Calculated properties

When CdGeN2 (space group I-42d, no. 122) is calculated with r²SCAN+rVV10, the bulk modulus B0 is 167 GPa.

We ran r2SCAN on YPtGe (space group Pnma, no. 62) and found that its bulk modulus B0 is 131 GPa.

When CaTi4O9 (space group P4/n, no. 85) is calculated with r2SCAN, the bulk modulus B0 is 41 GPa.

When HgAs2O6 (space group P-31m, no. 162) is calculated with r²SCAN+rVV10, the bulk modulus B0 is 153 GPa.

When CuMgFeTiO5 (space group P21, no. 4) is calculated with r²SCAN+U, the bulk modulus B0 is 142 GPa.

When YCr2SiC (space group Cmcm, no. 63) is calculated with r2SCAN, the bulk modulus B0 is 114 GPa.

When Sc3HfFePd3Sb4 (space group R3m) is calculated with r²SCAN+rVV10, the bulk modulus B0 is 115 GPa.

Measurements on PdTe2 (trigonal layered CdI2-type, P-3m1) find a bulk modulus of 62.9 GPa (powder, 300 K, high-pressure XRD). We ran r2SCAN on PdTe2 (space group Fd-3m, no. 227) and found that its bulk modulus B0 is 26 GPa.

We ran r2SCAN on CoRh2 (space group Pnma) and found that its bulk modulus B0 is 250 GPa.

When LaMn4Sb12 (space group Im-3, no. 204) is calculated with r2SCAN, the bulk modulus B0 is 47 GPa.

We ran r2SCAN on Fe3Co3Pt2 (space group Amm2, no. 38) and found that its bulk modulus B0 is 206 GPa.

We ran r2SCAN on Ta2As3 (space group C2/m, no. 12) and found that its bulk modulus B0 is 151 GPa.

We ran r2SCAN on Zn3Fe2SiS8 (space group P21, no. 4) and found that its bulk modulus B0 is 40 GPa.

We ran r²SCAN+U on V3SeF7 (space group C2/c, no. 15) and found that its bulk modulus B0 is 62 GPa.

We ran r2SCAN on CF-type CaAl2O4 and found that its bulk modulus B0 is 205 GPa.

When Fe11Co2Pd3 (space group Pm-3m) is calculated with r2SCAN, the bulk modulus B0 is 181 GPa.

When Mn3Fe2SiC (space group Fd-3m) is calculated with r2SCAN, the bulk modulus B0 is 116 GPa.

We ran r2SCAN on NaLaRu3OsAs4 (space group P2, no. 3) and found that its bulk modulus B0 is 77 GPa.

As measured, CrGeTe3 (R-3) has a bulk modulus of 48 GPa (298 K, Birch-Murnaghan fit with pressure derivative 4, high-pressure XRD). We ran r²SCAN+rVV10 on CrGeTe3 (space group Fdd2) and found that its bulk modulus B0 is 40 GPa.

We ran PBEsol on FePd3Ge4 (space group Pm, no. 6) and found that its bulk modulus B0 is 148 GPa.

When PbSnSe3 (space group Pnma, no. 62) is calculated with r²SCAN+rVV10, the bulk modulus B0 is 32 GPa.

We ran PBEsol on LaYCo2Ru2 (space group P-4m2) and found that its bulk modulus B0 is 142 GPa.

We ran r2SCAN on MgHf2O5 (space group Cmcm) and found that its bulk modulus B0 is 161 GPa.

We ran r2SCAN on MnAs2 (space group Pnnm, no. 58) and found that its bulk modulus B0 is 72 GPa.

We ran r²SCAN+U on Li2Al2VO5 (space group R3m, no. 160) and found that its bulk modulus B0 is 143 GPa.

Experiment gives BaFeSi4O10 (P4/ncc) a bulk modulus of 62 GPa (gillespite I (tetragonal), single crystal, isothermal, static compression). When gillespite I (BaFeSi4O10) is calculated with r²SCAN+U, the bulk modulus B0 is 89 GPa.

We ran r2SCAN on Sc2FeRh5B2 (space group P4/mbm) and found that its bulk modulus B0 is 213 GPa.

We ran r²SCAN+rVV10 on Y3O3TeCl (space group P4/nmm) and found that its bulk modulus B0 is 89 GPa.

When Cs2Fe2HfO3(PO4)2 (space group R32, no. 155) is calculated with r²SCAN+U, the bulk modulus B0 is 81 GPa.

When Pb2ZrMoO6 (space group C2, no. 5) is calculated with r²SCAN+U, the bulk modulus B0 is 126 GPa.

When Cr3BO6 (space group Pnma, no. 62) is calculated with r2SCAN, the bulk modulus B0 is 220 GPa.

When Pa2GeS (space group R-3m) is calculated with r2SCAN, the bulk modulus B0 is 125 GPa.